Computed values

formula, space group, system, method, volume [Å3/atom], experiment
rhombohedral Ag₅PdAl₉, R3, "(10-10) biaxial strain, ε = +1.2%", GGA-PBEsol, 17.3, -
tetragonal CdHgOTe, P-4, "(001) biaxial strain, ε = -0.75%", GGA-PBEsol, 24.0, -
hexagonal YIr₂In, P6₃/mmc, -, PET-MAD-S 1.6 (machine-learned potential), 19.6, -
trigonal Cd₃Hg₂ZnS₆, P3m1, -, MACE-MPA-0 (machine-learned potential), 25.5, -
C12H11Cl3CoN6, P-1, at 0.5 GPa, r2SCAN+rVV10, 11.2, "C12H11Cl3CoN6 (P-1) at ambient pressure: volume 11.87 Å³/atom (100 K, diffraction)"
Tl2NiCl5, I4mm, -, HSE, 29.8, -
CrIBr2, C2, spins ferromagnetic, rVV10, 29.9, -
rhombohedral SrY₄Te₅, R-3m, -, PET-OMat-S (machine-learned potential), 30.8, -
orthorhombic silicon disulfide, -, "(010) biaxial strain, ε = -1.5%", r2SCAN+D3(BJ), 23.8, unstrained SiS2 (Ibam): volume 24.65 Å³/atom (diffraction)
triclinic C₁₀H₈N₂S, P-1, under an applied pressure of 1.5 GPa, rVV10, 9.3, "C10H8N2S (P-1) at ambient pressure: volume 10.49 Å³/atom (120 K, diffraction)"
orthorhombic InB₆N₄P₃, Imm2, -, GGA-PBEsol, 9.4, -
Ba2FeTaO6, P4/mmm, P4/mmm order with 33% unlike pairs, PET-OMat-S (machine-learned potential), 13.9, -
triclinic SnC₂N₂Se₂, P-1, under an applied pressure of 1 GPa, r2SCAN+rVV10, 19.9, -
tetragonal AuAl₃In₂Se₈, P-4, -, GGA-PBEsol, 25.4, -
rock salt lanthanum nitride, Fm-3m, -, LDA, 17.7, volume 18.50 Å³/atom (diffraction)
Cd4S2SeTe, Pmm2, -, PET-MAD-S 1.6+D3(BJ) (machine-learned potential), 28.0, -